DFT results

4H-germanium, +2.25% isotropic strain within the (0001) plane / DFT-LDA / volume: 23 Å³ per atom [measured: unstrained Ge (Fd-3m): volume = 22.64 Å³/atom (298 K, diffraction)]
griceite (lithium fluoride) / DFT-LDA / volume: 7 Å³ per atom [measured: volume = 8.17 Å³/atom (diffraction)]
In5Ga3P8 [#5] / DFT (PBEsol) / volume: 22 Å³ per atom
InVP2Cl2 [#38] / PBE+D3(BJ) / volume: 24 Å³ per atom
Heusler Ni2MgIn [#225] / DFT (PBE) / volume: 15 Å³ per atom
rhombohedral bismuth [#166] / SCAN / volume: 35 Å³ per atom [measured: volume = 35.07 Å³/atom (78 K, diffraction)]
HgZnSeTe [#160] / Stillinger-Weber (force field) / volume: 28 Å³ per atom
CuO2 (copper peroxide) [#63], at 20 GPa / r²SCAN+D3(BJ) / volume: 8 Å³ per atom [measured: CuO2 (Fmmm) at ambient pressure: volume = 18.93 Å³/atom (diffraction)]
HgMg7S6Se2 [Cm] / SevenNet-l3i5+D3(BJ) (machine-learned potential) / volume: 24 Å³ per atom
CdZn3Se2Te2 [#115] / DFT (PBE) / volume: 28 Å³ per atom
YNbO4 (yttrium niobate) [#65] / DFT-LDA / volume: 13 Å³ per atom [measured: YNbO4 (C2/c): volume = 12.36 Å³/atom (diffraction)]
cubic barium titanate / DFT (PBE) / volume: 13 Å³ per atom [measured: volume = 13.61 Å³/atom (diffraction)]
Mg3PAs [#67], -1.2% uniaxial deformation along [001] / PET-OMAD-S+D3(BJ) (machine-learned potential) / volume: 21 Å³ per atom
Co2RuPdSi8 [#25] / DFT (PBE) / volume: 14 Å³ per atom
CuRh2N2Cl2 [#160], +2.25% isotropic strain within the (11-20) plane / DFT (PBEsol) / volume: 14 Å³ per atom
Ta2Si3Ge [#38] / PET-OMAD-S (machine-learned potential) / volume: 15 Å³ per atom